Crystal; Symmetry; System; experiment; Theory; Remark; Theoretical energy gap [eV]
hexagonal InVC2; P6_3mc; -; -; GW (G0W0 from PBE); -; 0.87
CsRbMg2Cl6; P-6m2; -2% biaxial strain in the (0001) plane; -; r2SCAN; -; 5.89
HfZrO4; P4/nbm; on the lattice of HfTiO4; -; PBEsol; -; 3.62
Hf2ZrGeO8; R3m; -; -; BLYP; -; 2.25
rhombohedral AlGaO3; R3c; -; AlGaO3 (alloy, R-3c): band gap = 6.45 eV (film, XPS energy-loss onset); HSE06@PBE; -; 5.67
cubic SrZrO3; Pm-3m; -; -; PBE; -; 3.33
thortveitite-type cadmium diarsenate; C2/m; -; -; PBE; -; 1.69
RuCoSi2; P21; -; -; LDA; -; 0.00
orthorhombic AgCuAu2Sn2; Immm; under biaxial strain of -2% in the (010) plane; -; vdW-DF-cx; doubtful: it relaxed to a cell whose proportions differ from the given one's by over 8%; 0.00
Ga6TeSe2S3; -; sheet, -0.8% uniaxial strain along a shortest lattice vector; -; HSE06@PBE; -; 2.69
TiTa3C4; Pmmm; on the lattice of ZrTa3C4; -; PBE; -; 0.00
tetragonal Zr4Cr2C3N3; P4mm; ↑↓↑↓ spin stacking of (100) planes; -; PBE; -; 0.00
tetragonal bismuth oxysulphide; I4/mmm; -; -; r2SCAN; -; 1.17
As3N5; Imm2; +1.2% biaxial strain in the (100) plane; -; r2SCAN+rVV10; -; 1.58
Pt3NiGe2Si2; Pm; +2.4% uniaxial strain along [001]; -; vdW-DF-cx; -; 0.00
Tl2Ga2S3Te; -; 2D sheet; -; GLLB-SC; -; 0.73